delta3-MoN (uniaxial [0001] strain of -2%) was studied in WC, where its calculated band gap equals 0.0 eV. Experimentally, unstrained MoN (hexagonal, ordered, P63mc) has a band gap of 0 eV (a metal, no gap).
monoclinic AlAs4Ga2In in Cm, monoclinic was studied in DFT (PBE) (remark: doubtful: the gap is so narrow that the bands may be crossed or inverted), where its calculated band gap equals 0.1 eV.
orthorhombic ordered Sc0.75Al0.25N in Pmmm, orthorhombic was studied in DFT (PBE), where its calculated band gap equals 0.3 eV.
triclinic BaFe2O8P2 in P-1, triclinic (uniaxial [010] strain of +2.4%, laterally clamped) was studied in DFT (r2SCAN), where its calculated band gap equals 0.3 eV. Experiment gives unstrained BaFe2O8P2 (R-3) an optical gap of 1.5 eV (optical spectroscopy).
monoclinic ordered PtSe1.75Te0.25 in Cm, monoclinic (-2.4% isotropic strain within the (001) plane) was studied in r2SCAN+D3(BJ), where its calculated band gap equals 0.0 eV.
Within HSE06@PBE, hexagonal AlAsBN in P-6m2, hexagonal ((0001) plane strained biaxially by +1%, remaining dimensions unchanged) is found to have a calculated band gap of 1.1 eV.
monoclinic Hf2Si4TiZr in Pm, monoclinic (+2.25% shear, axes [010] and [001]) was studied in DFT (r2SCAN), where its calculated band gap equals 0.0 eV.
tetragonal CsF4LiZn in P4/mmm, tetragonal (at p = 8 GPa) was studied in DFT (r2SCAN), where its calculated band gap equals 4.8 eV.
Within hybrid DFT (HSE06), hexagonal InP in P63mc, hexagonal (lattice parameters set to InAs values) is found to have a calculated band gap of 0.6 eV. Experimentally, InP (P63mc) has a band gap of 1.42 eV (nanostructure, 300 K, photoluminescence).
orthorhombic Ge2O6SnZr in Amm2, orthorhombic was studied in HSE06@PBE, where its calculated band gap equals 2.7 eV.
hexagonal B5GaN6 in P-62m, hexagonal was studied in revTPSS, where its calculated band gap equals 4.0 eV.
Within hybrid DFT (HSE06), monoclinic ordered Hf0.5Ti0.5O2 in P2/c, monoclinic (+1.6% isotropic strain within the (001) plane) is found to have a calculated band gap of 4.7 eV. Experiment gives Hf0.5Ti0.5O2 (orthorhombic, Pbcn) an optical gap of 3.42 eV (film, annealed, indirect allowed transition, XPS Hf:Ti 0.38:0.62, optical absorption).
Within WC, L12 Co3Pd (lattice parameters set to PdCu3 values) is found to have a calculated band gap of 0.0 eV.
trigonal ordered In0.25Al0.75N in P3m1, trigonal (at p = 2 GPa) was studied in GW (G0W0@PBE), where its calculated band gap equals 2.6 eV.
Within rSCAN, wurtzite SeZn (-0.75% isotropic strain within the (0001) plane) is found to have a calculated band gap of 1.9 eV. Measurements on unstrained SeZn (wurtzite, P63mc) find a band gap of 2.8 eV (0 K, direct).
monoclinic MoNbO8V in Cm, monoclinic (uniaxial [001] strain of +2%, laterally clamped) was studied in DFT (r2SCAN), where its calculated band gap equals 1.3 eV.
YInAlN3 in P3m1 was studied in revPBE, where its calculated band gap equals 1.6 eV.
VNbC2 in P-6m2 (at 10 GPa) was studied in WC, where its calculated band gap equals 0.0 eV.
Within DFT (PBEsol), InLi7O4 in Pmmm is found to have a calculated band gap of 0.0 eV.
Mg2Pb in Fm-3m (at 4 GPa) was studied in DFT (r2SCAN), where its calculated band gap equals 0.2 eV.
Within DFT (PBEsol), TiMoVN3 in Imm2 (at 3 GPa) is found to have a calculated band gap of 0.0 eV.
tetragonal Pb3S2Se in I4/mmm, tetragonal was studied in revPBE, where its calculated band gap equals 0.3 eV.
Within DFT (PBEsol), orthorhombic CoFe in Imma, orthorhombic (starting space group Imma) is found to have a calculated band gap of 0.0 eV. Measurements on CoFe (phase not stated) find a band gap of 0 eV (metallic, no gap).
Within DFT (r2SCAN), trigonal C5MoSi4 in P3m1, trigonal (uniaxial [0001] strain of +3%) is found to have a calculated band gap of 0.0 eV.
Within DFT (PBE), CeNi4Si in Cmmm (-0.75% biaxial strain in the (001) plane) is found to have a calculated band gap of 0.0 eV.
Within PBE+D3, monoclinic ordered Mg0.5Zn0.5O in C2/m, monoclinic (uniaxial [100] strain of -3.6%) is found to have a calculated band gap of 2.2 eV. In the lab, Mg0.5Zn0.5O (alloy, P63mc) shows a band gap of 4.5 eV (film).
Within WC, cubic AlN in Fm-3m, cubic is found to have a calculated band gap of 4.5 eV. In experiments on AlN (P63mc), the band gap is 6.0 eV (direct).
Within DFT (PBE), tetragonal ordered HgSe0.5Te0.5 in P4/mmm, tetragonal is found to have a calculated band gap of 0.0 eV.
Within PBE+rVV10L, orthorhombic ordered PbS0.25Se0.75 in Imma, orthorhombic is found to have a calculated band gap of 0.2 eV.
monoclinic H2OSn2 in C2/m, monoclinic (+1.5% isotropic strain within the (010) plane) was studied in HSE06@PBE, where its calculated band gap equals 0.8 eV.
Within DFT (PBEsol), CsCl-type RbI in Pm-3m (+2% biaxial strain in the (001) plane, other dimensions held) is found to have a calculated band gap of 3.3 eV. Experimentally, unstrained RbI (rocksalt, Fm-3m) has a band gap of 6.1 eV.
Within DFT (LDA), ferroelectric orthorhombic O2Zr (at p = 7.5 GPa) is found to have a calculated band gap of 3.8 eV. As measured, O2Zr (phase not stated) has a band gap of 5.8 eV (gate oxide).